{"compound": "Gd7 I12 Ru1", "space_group": "R3̄, #148", "method": "DFT-PBEsol", "calculated widest gap in the density of states around EF [eV]": 0.753, "calculated HOMO-LUMO energy gap ΔEHL [eV]": 0.000}
{"compound": "LiAl5O8", "space_group": "P4332", "method": "DFT-HSE06", "calculated widest gap in the density of states around EF [eV]": 7.447, "calculated HOMO-LUMO energy gap ΔEHL [eV]": 7.447}
{"compound": "Al2 As1 In2 P3", "space_group": "Cm, #8", "method": "DSH", "calculated widest gap in the density of states around EF [eV]": 1.909, "calculated HOMO-LUMO energy gap ΔEHL [eV]": 1.909}
{"compound": "Bi1 H1 O6 Se2", "system": "neutral vacancy on the selenium sublattice (site 1 of 2) in a sheet, 30 atoms per supercell", "method": "DFT-r2SCAN", "remark": "doubtful", "calculated widest gap in the density of states around EF [eV]": 2.315}
{"compound": "MgGeO₃ ilmenite", "system": "cobalt-for-magnesium substitution, 12.5% Co doping", "method": "revM06", "calculated widest gap in the density of states around EF [eV]": 7.330, "calculated HOMO-LUMO energy gap ΔEHL [eV]": 7.330, "total spin magnetic moment of the cell [μ_B]": 3, "largest local magnetic moment (spin contribution) [μ_B]": 2.765, "experimental value": "undoped MgGeO3 (Pbca): optical gap 5.68 eV (polycrystal, 295 K, diffuse reflectance)"}
{"compound": "Mg2Zn4SeTe5", "space_group": "P3m1", "system": "neutral Zn-on-Te antisite (site 5 of 5), 36-atom cell", "method": "DFT-HSE06", "calculated widest gap in the density of states around EF [eV]": 0.804, "calculated HOMO-LUMO energy gap ΔEHL [eV]": 0.000, "largest local magnetic moment (spin contribution) [μ_B]": 0.206}
{"compound": "pyrite-type SnO₂", "space_group": "Pa3̄, #205", "system": "molybdenum-for-tin substitution, 25% Mo doping", "method": "DD-RSH-CAM", "remark": "doubtful", "calculated widest gap in the density of states around EF [eV]": 2.690, "calculated HOMO-LUMO energy gap ΔEHL [eV]": 2.690, "experimental value": "undoped SnO2 (phase not stated): band gap 3.5 eV (before swift heavy ion irradiation)"}
{"compound": "O8 Ti3 Zr1", "space_group": "P4̄m2, #115", "system": "neutral interstitial titanium, 48 atoms per supercell", "method": "DFT-HSE06", "remark": "doubtful: the run may have ended in a false, metastable or unconverged electronic or spin state", "calculated widest gap in the density of states around EF [eV]": 2.450, "calculated HOMO-LUMO energy gap ΔEHL [eV]": 0.000, "total spin magnetic moment of the cell [μ_B]": 0.500, "largest local magnetic moment (spin contribution) [μ_B]": 0.554}
{"compound": "Cd1 Pb1 S2", "space_group": "Cm, #8", "system": "bismuth-for-lead substitution (site 2 of 3), 16.7% Bi doping", "method": "DFT-HSE06", "calculated widest gap in the density of states around EF [eV]": 1.488, "calculated HOMO-LUMO energy gap ΔEHL [eV]": 0.000}
{"compound": "Cd4 Mg1 S3 Se2", "space_group": "P1, #1", "system": "neutral vacancy on the selenium sublattice (next to 2 Cd and 2 Mg), 30 atoms per supercell", "method": "r2SCAN0", "calculated widest gap in the density of states around EF [eV]": 2.797, "calculated HOMO-LUMO energy gap ΔEHL [eV]": 2.797}
{"compound": "As1 H6 N1 O4", "space_group": "I4̄2d, #122", "method": "revM11", "calculated widest gap in the density of states around EF [eV]": 11.64, "calculated HOMO-LUMO energy gap ΔEHL [eV]": 11.64}
{"compound": "La1 Nb1 O4", "space_group": "P2/c, #13", "method": "DD-RSH-CAM", "calculated widest gap in the density of states around EF [eV]": 6.123, "calculated HOMO-LUMO energy gap ΔEHL [eV]": 6.123, "experimental value": "La1 Nb1 O4 (monoclinic fergusonite, C2/c): band gap 4.35 eV (powder, UV-vis diffuse reflectance)"}
{"compound": "As2 Cs5 Cu1", "space_group": "R3̄m, #166", "system": "potassium-for-cesium substitution (14-fold site), 1 of 20 replaced", "method": "r2SCAN+D3(BJ)", "calculated widest gap in the density of states around EF [eV]": 0.970, "calculated HOMO-LUMO energy gap ΔEHL [eV]": 0.970}
{"compound": "Cu3 O8 P2", "space_group": "R3, #146", "system": "antimony-for-phosphorus substitution (site 2 of 2), 1 of 4 replaced", "method": "DFT-HSE06", "remark": "not the ground state; doubtful", "calculated widest gap in the density of states around EF [eV]": 2.914}
{"compound": "BaB2SnO6", "space_group": "R-3", "method": "revTPSS", "calculated widest gap in the density of states around EF [eV]": 4.080, "calculated HOMO-LUMO energy gap ΔEHL [eV]": 4.080}
{"compound": "Al1 Lu1 O6 Y2", "space_group": "R3̄, #148", "system": "scandium-for-yttrium substitution, 1 of 8 replaced", "method": "DFT (LDA)", "calculated widest gap in the density of states around EF [eV]": 4.007, "calculated HOMO-LUMO energy gap ΔEHL [eV]": 4.007}
{"compound": "Na2 O6 Si1 Te1", "space_group": "R3, #146", "system": "chlorine-for-oxygen substitution (4-fold site), 1 of 24 replaced", "method": "DFT-PBEsol", "calculated widest gap in the density of states around EF [eV]": 1.922, "calculated HOMO-LUMO energy gap ΔEHL [eV]": 0.054}
{"compound": "Mo1 S3 Se1 W1", "space_group": "Imm2, #44", "method": "DD-RSH-CAM", "calculated widest gap in the density of states around EF [eV]": 1.242, "calculated HOMO-LUMO energy gap ΔEHL [eV]": 1.242}
{"compound": "SrMnF5", "space_group": "C2/c", "system": "S substituting for F (site 1 of 3), 1 in 20", "method": "WC", "remark": "not the ground state; doubtful", "calculated widest gap in the density of states around EF [eV]": 0.359}
{"compound": "Zn6SeTe5", "space_group": "Cm", "method": "TM", "calculated widest gap in the density of states around EF [eV]": 1.162, "calculated HOMO-LUMO energy gap ΔEHL [eV]": 1.162}
{"compound": "Al4 Ga1 In3 N8", "space_group": "Pm, #6", "method": "DD-r2SCANH", "calculated widest gap in the density of states around EF [eV]": 3.094, "calculated HOMO-LUMO energy gap ΔEHL [eV]": 3.094}
{"compound": "Al2 Na2 S1 Se3", "space_group": "C2, #5", "method": "MN15", "calculated widest gap in the density of states around EF [eV]": 5.256, "calculated HOMO-LUMO energy gap ΔEHL [eV]": 5.256}
{"compound": "1T-HfS2", "space_group": "P-3m1", "system": "Rh substituting for Hf, 1 in 9", "method": "HSE06+D3(BJ)", "calculated widest gap in the density of states around EF [eV]": 1.500, "calculated HOMO-LUMO energy gap ΔEHL [eV]": 0.000, "experimental value": "undoped HfS2 (CdI2-type layered hexagonal, P-3m1): band gap 2.01 eV (single crystal, 300 K, optical absorption)"}
{"compound": "RbCaCl3", "space_group": "R3c", "system": "neutral Rb vacancy, 30-atom cell", "method": "HISS", "calculated widest gap in the density of states around EF [eV]": 7.117, "calculated HOMO-LUMO energy gap ΔEHL [eV]": 0.000, "total spin magnetic moment of the cell [μ_B]": 1, "largest local magnetic moment (spin contribution) [μ_B]": 0.199}
{"compound": "ZnGeO₃ ilmenite", "system": "nickel-for-germanium substitution, 1 of 8 replaced", "method": "r2SCAN+rVV10", "calculated widest gap in the density of states around EF [eV]": 1.997, "calculated HOMO-LUMO energy gap ΔEHL [eV]": 1.997}
{"compound": "Ga4 Se3 Te1", "space_group": "Pmn2₁, #31", "method": "DD-r2SCANH", "calculated widest gap in the density of states around EF [eV]": 1.857, "calculated HOMO-LUMO energy gap ΔEHL [eV]": 1.857}
{"compound": "Ge1 Mg2 O4", "space_group": "Imma, #74", "method": "DFT (LDA)", "calculated widest gap in the density of states around EF [eV]": 2.966, "calculated HOMO-LUMO energy gap ΔEHL [eV]": 2.966, "experimental value": "Ge1 Mg2 O4 (spinel, Fd-3m): optical gap 5.1 eV (film, spectroscopic ellipsometry)"}
{"compound": "Ga2PAs", "space_group": "Pm", "system": "S substituting for P (site 1 of 4), 1 in 8", "method": "DFT-PBEsol", "calculated widest gap in the density of states around EF [eV]": 0.528, "calculated HOMO-LUMO energy gap ΔEHL [eV]": 0.000, "experimental value": "undoped Ga2PAs (alloy, F-43m): band gap 2.0 eV (300 K)"}
{"compound": "Ag3 Ga1 In2 Se6", "space_group": "C2, #5", "method": "MS2", "calculated widest gap in the density of states around EF [eV]": 0.396, "calculated HOMO-LUMO energy gap ΔEHL [eV]": 0.396}
{"compound": "Ba1 Cu2 O2", "space_group": "I4₁/amd, #141", "method": "DFT-HSE06", "calculated widest gap in the density of states around EF [eV]": 2.603, "calculated HOMO-LUMO energy gap ΔEHL [eV]": 2.603}
{"compound": "Al3 As1 Sb2", "space_group": "Pm, #6", "method": "DFT (LDA)", "calculated widest gap in the density of states around EF [eV]": 0.579, "calculated HOMO-LUMO energy gap ΔEHL [eV]": 0.579}
{"compound": "La1 Se1 Te1 Tl1", "space_group": "R3m, #160", "system": "sulfur-for-tellurium substitution, 25% S doping", "method": "M06-HF", "calculated widest gap in the density of states around EF [eV]": 6.506, "calculated HOMO-LUMO energy gap ΔEHL [eV]": 6.506}